First-principles data

Q: What does DFT-PBEsol give for FeSeS (No. 31)?
A: The volume is 15 Å³ per atom.

Task: estimate the DFT-PBE result for iron nickel silicide (Fe2NiSi) (No. 216).
Answer: density of states within about 0.2 eV of the Fermi level 0.955 states/eV per atom, mean Fermi velocity 2.847 10⁵ m/s, spin polarisation near the Fermi level -49.13 % and largest spin moment on one atom 2.467 μB

Q: What does DFT (r2SCAN) give for Ba4MnFeO6 (Cc)?
A: The net moment is 0.1 μB per atom.

Q: What does DFT-PBE give for MnPtGe (P63/mmc) (spins alternating (0001) planes)?
A: The volume is 15 Å³ per atom.

Task: estimate the PET-OMat-S (machine-learned potential) result for TiTa3Co8 intermetallic (No. 115) (under biaxial strain of -3% in the (001) plane).
Answer: volume 12 Å³ per atom

Experimentally, Gd2O3 (Ia-3) has a band gap of 5.6 eV.
Q: What does PBEsol0 give for hexagonal gadolinium sesquioxide (No. 164) (remark: doubtful: the step to a band edge, which was taken from another method's bands, may not hold here)?
A: The calculated band gap is 6.2 eV.

Task: estimate the DFT-PBEsol result for Na3AsSe4 (No. 114) (under biaxial strain of +0.75% in the (001) plane).
Answer: volume 24 Å³ per atom

Task: estimate the DFT (r2SCAN) result for cobalt bismuth sulfide (Co3Bi2S2) (No. 12).
Answer: density of states within about 0.4 eV of the Fermi level 0.550 states/eV per atom, spin polarisation near the Fermi level -19.60 % and largest spin moment on one atom 0.792 μB

Q: What does MACE-MPA-0 (machine-learned potential) give for AlGa2P2Sb (No. 156)?
A: The bulk modulus is 67 GPa.

Q: What does DFT-PBEsol give for a sheet of TaNbSe2S2I4 (remark: doubtful)?
A: The hole mass (harmonic mean over directions) is 1.488 m_e.

Task: estimate the DFT-PBE result for scandium tin niobium oxide (ScSn2NbO6) (No. 38).
Answer: lowest optical phonon at the zone centre (negative if imaginary) 64.49 cm⁻¹

In experiments on unstrained Ba2MnMoO6 (Fm-3m), the ordered moment is 3.87 μB (for Mn, 1.5 K, neutron powder diffraction).
Q: What does RPBE give for barium manganese molybdenum oxide (Ba2MnMoO6) (No. 225) ((001) in-plane biaxial strain of +4.5%, no out-of-plane cell relaxation)?
A: The largest spin moment on one atom is 4.316 μB.

Q: What does PET-OMat-S (machine-learned potential) give for Nb3Si3C5 (No. 8) (remark: without LO-TO splitting)?
A: The top optical phonon is 857 cm⁻¹.

Q: What does PET-OMAD-S (machine-learned potential) give for CuSe (cupric selenide) (No. 186)?
A: The lowest optical phonon at the zone centre (negative if imaginary) is 57.69 cm⁻¹.

Q: What does DFT-PBE give for Ga2In2P3As (No. 25) (remark: doubtful: it includes the strain energy of another functional's geometry)?
A: The energy of formation is -0.3 eV per atom.

Task: estimate the PET-MAD-S 1.6 (machine-learned potential) result for Ag3Cu3Sn2 intermetallic (No. 25) (under biaxial strain of -1% in the (100) plane).
Answer: volume 16 Å³ per atom

In the lab, unstrained BaTiO3 (P4mm) shows a highest zone-centre phonon of 515 cm⁻¹ (single crystal, Raman).
Task: estimate the DFT-PBEsol result for tetragonal perovskite barium metatitanate (uniaxial strain ε = -2.4% along [110]) (remark: without LO-TO splitting).
Answer: top optical phonon 548 cm⁻¹

Q: What does LAK give for TaCu intermetallic (No. 221) (remark: doubtful)?
A: The density of states within about 0.2 eV of the Fermi level is 0.254 states/eV per atom.

Task: estimate the DFT-PBEsol result for LiInAuSn intermetallic (No. 216).
Answer: volume 20 Å³ per atom

Q: What does DFT-PBEsol give for TiHfSrPbO6 (No. 216)?
A: The energy of formation is -2.9 eV per atom.

Task: estimate the DFT-PBEsol result for ZnPtSeTe (No. 123).
Answer: density of states within about 0.2 eV of the Fermi level 0.331 states/eV per atom and mean Fermi velocity 9.777 10⁵ m/s

Task: estimate the DFT-PBE result for barium cadmium oxide (Ba4CdO5) (No. 139).
Answer: volume 21 Å³ per atom

Task: estimate the rSCAN result for hafnium zirconium titanium sulfide (HfZr2TiS8) (No. 121).
Answer: calculated smallest direct gap 1.006 eV

Task: estimate the LDA+SOC result for Ge3Si8C (No. 8) (uniaxial strain ε = -4.5% along [100]).
Answer: density of states within about 0.4 eV of the Fermi level 0.094 states/eV per atom

Task: estimate the PET-MAD-S 1.6 (machine-learned potential) result for Sn5GeC4 (Imm2).
Answer: energy of formation 0.8 eV per atom

Task: estimate the PET-OMAD-S (machine-learned potential) result for SnGe3 (P-4m2).
Answer: lowest optical phonon at the zone centre (negative if imaginary) 54.02 cm⁻¹

Task: estimate the GFN1-xTB (tight binding) result for GeSi7 (No. 215) (uniaxial strain ε = +1% along [111]).
Answer: energy relative to the unstrained cell 0.941 meV/atom and uniaxial stress, positive in tension 1.340 GPa

Q: What does LDA (VWN) give for Ag6InSn intermetallic (No. 123) (under biaxial strain of +1% in the (100) plane) (remark: doubtful)?
A: The density of states within about 0.2 eV of the Fermi level is 0.277 states/eV per atom.

Q: What does DFT-PBE give for WO3 (tungstia) (No. 63) (under biaxial strain of +0.8% in the (010) plane)?
A: The longest distance from O to its first shell of neighbours is 1.922 Å and the strain normal to the (010) plane is -0.772 %.

Q: What does PBE+D3(BJ) give for hexagonal zinc thioindate (No. 186) (uniaxial strain ε = -3% along [1-100])?
A: The energy relative to the unstrained cell is 4.912 meV/atom and the uniaxial stress, positive in tension is -2.260 GPa.

Q: What does Stillinger-Weber (force field) give for Cd4S3Se (No. 25) (under biaxial strain of +0.8% in the (001) plane) (remark: without LO-TO splitting)?
A: The top optical phonon is 374 cm⁻¹.

Task: estimate the DFT-PBE result for zirconium titanium nitride (ZrTiN) (No. 65) (uniaxial strain ε = -2% along [010]).
Answer: volume 14 Å³ per atom